Calculated properties

Crystal	Space group	System	Theory	Remark	Result	expt.
cubic CuAgIrTi	F-43m	-	PBEsol	-	density of states within about 0.2 eV of the Fermi level 0.639 states/eV per atom; mean Fermi velocity 4.109 10⁵ m/s	-
CsCuSe	Cmcm	-	PBEsol	-	formation energy -0.64 eV per atom	-
Ruddlesden-Popper barium orthostannate	I4/mmm	-	r2SCAN	-	volume 16.5 Å³ per atom	volume = 16.17 Å³/atom (diffraction)
MgScTi	P3m1	on the lattice of MgScZr	PET-MAD-S 1.6 (machine-learned potential)	without LO-TO splitting	highest zone-center phonon frequency 225 cm⁻¹	-
tetragonal InSc2YN	P4/mmm	-	WC	-	formation energy -1.18 eV per atom	-
orthorhombic Ga (gallium)	Cmcm	at 9 GPa	r2SCAN	-	volume 16.2 Å³ per atom	Ga (Cmcm) at ambient pressure: volume = 18.68 Å³/atom (257 K, diffraction)
monoclinic ZrHfS2Se2	C2/m	on the lattice of HfVS2Se2	rev-vdW-DF2	-	density of states within about 0.2 eV of the Fermi level 0.084 states/eV per atom	-
orthorhombic Ga2BaTe4	Cccm	-	r2SCAN	-	volume 36.1 Å³ per atom	-